Simulation summary

Y2Sc2AlIn3N8 (P2) / PBE / calculated band gap 1.10 eV
zinc-blende CdSe (F-43m), (110) surface, 17.2 Å film / PBEsol / calculated band gap 0.97 eV [observed: bulk CdSe (sphalerite, F-43m): band gap = 1.7 eV (300 K, direct)]
SnSiO4 (Cmmm), (010) surface plane, 13.0 Å slab / HSE06@PBE / calculated band gap 3.07 eV
intermetallic FeCo2 (P-6m2), (11-20) surface plane, 4.9 Å slab / PBEsol / calculated band gap 0.00 eV
KNaTeO3 (P3) / LDA / calculated band gap 3.43 eV
HfTeSe, 2D sheet / HSE06 / calculated band gap 0.18 eV
GaIn4Sb5 (Imm2) / r2SCAN+D3(BJ) (remark: doubtful: so small a gap may close between the k-points) / calculated band gap 0.03 eV [observed: Ga0.2In0.8Sb (alloy, F-43m): band gap = 0.23 eV (polycrystal, 300 K, electrical and optical)]
GeSi2N4 (P21/m), (010) surface, 7.4 Å film / HSE06@PBE / calculated band gap 2.25 eV
manganese zirconium tin oxide Mn2ZrSnO6 (R3) / PBEsol (remark: not the ground state) / calculated band gap 0.95 eV
Sn2Si3Ge5 (C2) / HSE06@PBE / calculated band gap 1.01 eV
Sb3GaS4Te2, 2D sheet / r2SCAN+D3(BJ) / calculated band gap 0.80 eV
wurtzite ZnSe, (10-10) surface plane, 13.8 Å slab / HSE06@PBE / calculated band gap 2.66 eV [observed: bulk ZnSe (wurtzite, P63mc): band gap = 2.8 eV (0 K, direct)]
antifluorite K2Se (Fm-3m), (111) surface, 17.2 Å film / HSE06@PBE / calculated band gap 2.96 eV
lithium silver chloride LiAgCl2 (P4/mmm), (110) surface plane, 5.3 Å slab / HSE06@PBE / calculated band gap 3.21 eV
Sc3AlN4 (C2/m), (010) surface, 6.2 Å film / HSE03 (remark: doubtful: the cells may differ in a second way, such as a distortion that only some of them made, so their differences needn't come from the stated change) / calculated band gap 1.95 eV
cadmium mercury telluride CdHg2Te3, thin film exposing the (010) face, t_film ≈ 14 Å, surface ∥ parent {110}_cubic / HSE06 / calculated band gap 1.27 eV
KO3Br (R3m), (11-20) surface plane, 14.8 Å slab / r2SCAN / calculated band gap 4.45 eV
intermetallic BaSrGa3Al (P3m1) / PBEsol / calculated band gap 0.00 eV
Ga2AlAs2Sb (Cm) / PBEsol+D3 / calculated band gap 0.35 eV
intermetallic Ni2AlBi (Pmn2_1) / r2SCAN / calculated band gap 0.00 eV
SbGaSe2Te, 2D sheet / GLLB-SC / calculated band gap 0.28 eV
TiNbMo2 (Imm2) / PBEsol / calculated band gap 0.00 eV
indium gallium aluminum oxide InGaAl2O6 (Cm) / r2SCAN / calculated band gap 3.31 eV
intermetallic Mg2La12InPb (P1) / r2SCAN / calculated band gap 0.00 eV
fcc Ca (Fm-3m), (110) surface, 11.7 Å film / PBE+D3(BJ) / calculated band gap 0.00 eV [observed: bulk Ca (Fm-3m): band gap = 0 eV (a metal, no gap)]
anatase HfO2 (I4_1/amd), (001) surface plane, 10.5 Å slab / HSE06@PBE / calculated band gap 5.51 eV [observed: bulk HfO2 (phase not stated): band gap = 5.65 eV (300 K)]
zirconium oxide ZrO2 (P4_2/nmc), (100) surface plane, 5.4 Å slab / HSE06@PBE / calculated band gap 4.43 eV [observed: bulk ZrO2 (tetragonal, P42/nmc): band gap = 5.8 eV]
frohbergite (FeTe2), (010) surface plane, 9.2 Å slab / PW91 (remark: doubtful) / calculated band gap 0.00 eV [observed: bulk FeTe2 (Pnnm): band gap = 0.92 eV (thermal gap)]
Zn2SSe (Cm) / PBE0@PBE / calculated band gap 3.54 eV
Hg2SSe (P3m1), (11-20) surface, 6.4 Å film / HSE06 / calculated band gap 2.01 eV
AsP (Cmc2_1) / LDA / calculated band gap 0.00 eV [observed: AsP (alloy, Cmce): band gap = 0.23 eV (FTIR absorption)]
cubic BaSnO3 (Pm-3m) / HSE06 / calculated band gap 2.60 eV [observed: band gap = 3.1 eV (perovskite)]